DFT results

1T-moly disulfide by r2SCAN+rVV10 => magnetic moment per atom 0.00 μB/atom
beta-gallium monosulfide [P6₃/mmc] by r2SCAN+D4 => computed E_gap 1.96 eV; vs experiment: band gap = 2.4 eV (approximate)
K2MgSiTe4 [I-42m] by r2SCAN+rVV10 => computed smallest direct gap 1.55 eV
beta′-lithium nickel phosphate by r2SCAN+U => computed E_gap 3.80 eV; vs experiment: LiNiPO4 (Pnma): optical gap = 5.1 eV (powder, main absorption edge in diffuse reflectance)
Ba₂ZrTe₂Se₂ [Pbam] by r2SCAN+rVV10 => magnetic moment per atom 0.00 μB/atom
TiWMo₂O₈ [Cmc2₁] by HSE06 => average volume per atom 11.3 Å³/atom
PdVO2 [R-3m] by r2SCAN => crystal density 6.94 g/cc, ΔE vs. competing phases 165 meV atom⁻¹, cohesive energy 5.43 eV atom⁻¹, total DOS at the Fermi energy 0.29 per eV per atom
Sc₂IrZn [Fm-3m] by r2SCAN => resistivity ρ at 300 K 17.3 micro-ohm cm
HfZrNbAl [Amm2], (100) facet by r2SCAN => surface energy γ 1.99 J m⁻²
KBaYWO6 [F-43m], temperature: 900, bands: hse06, carriers: electrons, doping: 19 by perturbation theory (r2SCAN) => electronic contribution to the dielectric constant as entered in AMSET 4.3
Lu₂MgO₄ [Fd-3m] by r2SCAN => crystal density 7.70 g/cc, ΔE vs. competing phases 135 meV atom⁻¹, cohesive energy 6.58 eV atom⁻¹
Li2MgB3 [P63/mmc] by rev-vdW-DF2 => crystal density 1.77 g/cc, ΔE vs. competing phases 89 meV atom⁻¹, total DOS at the Fermi energy 0.13 per eV per atom